Computed values

LDA run on PdPtSeTe (Pmm2) (remark: doubtful) finished: electronic density of states near the Fermi level (within about 0.2 eV) = 0.185 states/eV per atom
PBE run on orthorhombic SrBiO2I (Cmcm), (010) in-plane biaxial strain of -1% finished: volume per atom = 24 A^3/atom; vs experimental value: unstrained SrBiO2I (Cmcm): volume = 22.80 Å³/atom (diffraction)
rSCAN run on B8 AlAs finished: volume per atom = 18 A^3/atom; vs experimental value: AlAs (F-43m): volume = 22.67 Å³/atom (diffraction)
PBEsol run on trigonal Sc3C2Br (P-3m1) finished: volume per atom = 15 A^3/atom